Ar (No. 225), at 4 GPa / HSE06+D3 / volume: 27.4 Å³ per atom
PuPd2Si2 (No. 139) / HSE06 / net moment: 0.00 μB per atom
Cd2SnS2Te (No. 164) / PBEsol / density of states within about 0.2 eV of the Fermi level: 0.154 states/eV per atom
In4Al2N3Sb3 (No. 156), at 1.5 GPa / SCAN / density of states within about 0.4 eV of the Fermi level: 0.335 states/eV per atom
CuAlSe2 (No. 194) / MN15-L / median energy of the optical transitions: 5.923 eV
VMo5Si2 (P-4m2), on the lattice of VMo5Ge2 / PBEsol / density of states within about 0.2 eV of the Fermi level: 0.512 states/eV per atom
Fe6Sc2N (No. 123), on the lattice of Fe6Ga2N / LDA / net moment: 0.83 μB per atom
LiTaS3 (No. 62) / MACE-MPA-0+D3(BJ) (machine-learned potential) (remark: without LO-TO splitting) / top optical phonon: 472 cm⁻¹
Ti2Ru2Co2ZnAl (No. 115) / MS0 (remark: doubtful: it includes the strain energy of another functional's geometry) / energy of formation: -0.62 eV per atom
SbTeBr (No. 156) / r²SCAN / calculated band gap: 1.06 eV
Sr2SOCl2 (C2) / HSE12s / mean electron mass: 0.80 electron masses
LaCuNiGe2 (I-4m2) / PBEsol / density of states within about 0.2 eV of the Fermi level: 0.447 states/eV per atom
Au8Zn2Mg (No. 12) / PET-MAD-S 1.6 (machine-learned potential) / lowest optical phonon at the zone centre (negative if imaginary): 34.91 cm⁻¹
PbCu3InS4 (No. 40) / r²SCAN / volume: 20.2 Å³ per atom
Ta5Ag3 (No. 35) / PBEsol / volume: 17.3 Å³ per atom
Mo2Ru7Co3 (Pm) / r2SCAN+rVV10 / density of states within about 0.4 eV of the Fermi level: 0.889 states/eV per atom / spin polarisation near the Fermi level: -9.35 % / largest spin moment on one atom: 1.559 μB
Rb4Te3Se (No. 6), -1.5% biaxial strain in the (001) plane / M08-HX / calculated band gap: 3.80 eV
L10 CoPt (No. 123), -1.5% biaxial strain in the (001) plane / r²SCAN / net moment: 1.20 μB per atom [measured: unstrained CoPt (P4/mmm): net moment = 1.2 μB/atom]
Hf2GeSi2 (No. 127) / OFR2 / volume: 16.9 Å³ per atom
C6H12N2S4 (P-1), at 1 GPa / LDA (remark: doubtful) / mean electron mass: 0.55 electron masses
Ta3MoN2 (No. 156) / HSE06 / density of states within about 0.2 eV of the Fermi level: 0.415 states/eV per atom
Pb2HfNbO6 (No. 225) / PBEsol / density of states within about 0.2 eV of the Fermi level: 0.414 states/eV per atom / energy relative to the P4/mmm structure: 0.05 meV/atom
W4MoN5 (P-6m2), -1% biaxial strain in the (11-20) plane / r²SCAN / density of states within about 0.2 eV of the Fermi level: 0.519 states/eV per atom / energy relative to the unstrained cell: 5.515 meV/atom / mean in-plane stress, positive in tension: -8.338 GPa
Ca2CuO3 (No. 71), at 15 GPa / PBEsol / density of states within about 0.2 eV of the Fermi level: 0.110 states/eV per atom
La2Sn2O7 (No. 227), +1.5% uniaxial strain along [110] / r²SCAN / volume: 14.1 Å³ per atom
MoCu3Co2 (No. 187) / vdW-DF-C09 (remark: doubtful: it includes the strain energy of another functional's geometry) / energy of formation: 0.29 eV per atom
BaSr2ZnTe4 (No. 10) / PBEsol / density: 5.254 g/cm³ / mean distance to the nearest neighbour: 3.113 Å / lattice constant a: 8.132 Å / lattice constant b: 4.487 Å / lattice constant c: 8.215 Å / β of the conventional cell: 110.5 °
SnSb3 (No. 166), -2% uniaxial strain along [11-20] / r²SCAN / lattice constant a: 8.606 Å / lattice constant c: 11.56 Å / density: 6.587 g/cm³ / mean distance to the nearest neighbour: 2.889 Å / shortest distance from Sn to its first shell of neighbours: 2.963 Å / longest distance from Sn to its first shell of neighbours: 3.337 Å
C8H6BrN3O2 (No. 2), at 1 GPa / rVV10 / calculated band gap: 2.55 eV
Sn2ZnS2Se (Cmc21) / MACE-MPA-0 (machine-learned potential) (remark: without LO-TO splitting) / top optical phonon: 278 cm⁻¹
WCo2Zn (No. 123) / r²SCAN / lattice constant a: 2.702 Å / lattice constant c: 6.640 Å / density: 12.57 g/cm³ / mean distance to the nearest neighbour: 2.510 Å / shortest distance from Zn to its first shell of neighbours: 2.489 Å / longest distance from Zn to its first shell of neighbours: 2.702 Å
RuZn (No. 221) / r²SCAN / calculated band gap: 0.00 eV